AgTaN2 (R-3m): theory against experiment

### Lattice constant c
| source | value | notes |
|---|---|---|
| DFT (PBEsol) | 17.55 Å | calculated |
| expt. | 18.81 Å | powder |

### Lattice constant a
| source | value | notes |
|---|---|---|
| DFT (PBEsol) | 3.121 Å | calculated |
| expt. | 3.141 Å | powder |